Simulation summary

| Formula | Space group | System | Functional | Remark | Result | lab value |
|---|---|---|---|---|---|---|
| Mo$_6$SbS$_8$ | R$\bar{3}$ | - | rev-vdW-DF2 | - | density of states within about 0.4 eV of the Fermi energy 0.398 states/eV per atom | - |
| Ge$_9$Si | R3m | +2% uniaxial deformation along [11$\bar{2}$0], cell otherwise fixed | DFT (LDA) | - | mean NN distance 2.423 Å; d$_{min}$(Si–first shell) 2.388 Å; longest Si bond length in the first coordination shell 2.433 Å | - |
| In$_2$SeS | - | nanosheet | HSE06@PBE | doubtful | conduction band minimum below the vacuum level 4.37 eV | - |
| TiZrPb$_2$O$_6$ | I4mm | +2% uniaxial deformation along [100], cell otherwise fixed | DFT-PBE | - | mean NN distance 2.056 Å; d$_{min}$(Ti–first shell) 1.790 Å; longest Ti bond length in the first coordination shell 2.008 Å | - |
| Al$_2$In$_3$As$_5$ | Imm2 | at the lattice parameters of In$_3$Al$_2$P$_5$ | HSEsol | - | calculated band-gap energy 1.82 eV | - |
| NbTi5C2N2 | C2 | - | vdW-DF2 | - | average volume per atom 12.6 Å^3/atom | - |
| HgCdMgSe$_3$ | P3m1 | +1.6% biaxial strain in (11$\bar{2}$0), no Poisson relaxation | MACE-MPA-0 (machine-learned potential) | - | strain energy 4.170 meV per atom; half-trace of the in-plane stress tensor (compression negative) 1.374 GPa | - |
| SnSi$_7$ | R3m | - | DFT (r2SCAN) | - | lowest zone-centre optic mode frequency (negative when imaginary) 64.85 cm-1 | - |
| Hg$_3$SeTe$_2$ | P3m1 | - | MACE-MPA-0 (machine-learned potential) | - | average volume per atom 35.1 Å^3/atom | - |
| Bi$_3$Co$_2$O$_7$ | Cmc2$_1$ | - | PBE+U | - | unit-cell edge length a 20.24 Å; b lattice parameter 5.677 Å; length of lattice vector c 5.697 Å | - |
| SnSiGe2 | R3m | +1.6% biaxial strain in the (0001) plane | DFT (LDA) | - | unit-cell edge length a 4.152 Å; length of lattice vector c 39.91 Å; D$_{calc}$ 4.884 g cm⁻³; mean NN distance 2.471 Å; d$_{min}$(Ge–first shell) 2.378 Å; longest Ge bond length in the first coordination shell 2.629 Å | - |
| ZnCd$_2$Mg$_3$Se$_6$ | P1 | P1 atomic arrangement with 60% mixed pairs | HSE06@PBE | - | calculated band-gap energy 2.47 eV | - |
| Ga$_3$Al$_5$N$_8$ | P$\bar{4}$ | -1.2% isotropic strain within the (100) plane | DFT-PBE | - | length of lattice vector c 8.806 Å; D$_{calc}$ 4.333 g cm⁻³; mean NN distance 1.908 Å; d$_{min}$(Al–first shell) 1.894 Å; longest Al bond length in the first coordination shell 1.904 Å; strain perpendicular to the (100) plane 1.227 % | - |
| MnP-type PtSi | - | under uniaxial strain of +3% in the [100] direction | DFT-PBE | - | calculated band-gap energy 0.00 eV | unstrained PtSi (B31, Pnma): band gap = 0 eV (a metal, no gap) |
| Ga$_2$FeMnF$_{10}$ | C2/m | +1.5% isotropic strain within the (001) plane | MACE-MPA-0 (machine-learned potential) | - | strain energy 2.373 meV per atom; half-trace of the in-plane stress tensor (compression negative) 1.846 GPa | - |
| Mg2AgCd | Fm-3m | at 8 GPa | PET-OMAD-S (machine-learned potential) | - | lowest zone-centre optic mode frequency (negative when imaginary) 103.4 cm-1 | - |
| Ru$_7$Nb$_4$Ta$_3$ | P4mm | - | PET-OMat-S (machine-learned potential) | - | E$_{form}$ -0.24 eV/atom | - |
| Sr2FeO3F | P4/nmm | spins ferromagnetic | DFT-PBEsol | - | unit-cell edge length a 3.808 Å; length of lattice vector c 13.17 Å; D$_{calc}$ 5.185 g cm⁻³; mean NN distance 2.159 Å | Sr2FeO3F (P4/nmm): a = 3.864, c = 13.168 Å (293 K, diffraction) |
| MnSnSe3 | R3 | +2% uniaxial strain along [0001], other dimensions held | DFT-PBE | - | mean NN distance 2.595 Å; d$_{min}$(Sn–first shell) 2.811 Å; longest Sn bond length in the first coordination shell 2.871 Å | - |
| PtFeGe$_2$ | P2$_1$ | +2.4% isotropic strain within the (001) plane | WC | - | total magnetic moment per atom 0.00 μ_B/atom | - |
| Al$_8$As$_7$Sb | Pm | under uniaxial strain of -2.4% in the [010] direction | DFT (r2SCAN) | doubtful | hole eff. mass (directional harmonic avg.) 0.327 m₀ | - |
| NbTiSi$_4$ | F222 | - | PET-OMat-S (machine-learned potential) | - | average volume per atom 14.5 Å^3/atom | - |
| VCr$_4$CuS$_8$ | F$\bar{4}$3m | +3% biaxial strain in (001), no Poisson relaxation | DFT-PBE | not the ground state | maximum site-projected spin moment 2.898 Bohr magnetons; strain energy 17.77 meV per atom; half-trace of the in-plane stress tensor (compression negative) 5.233 GPa | - |
| CdCl$_2$ | R$\bar{3}$m | under uniaxial strain of -0.75% in the [1$\bar{1}$00] direction | DFT (LDA) | - | strain energy 0.199 meV per atom; axial stress under uniaxial loading (tensile positive) -0.371 GPa | - |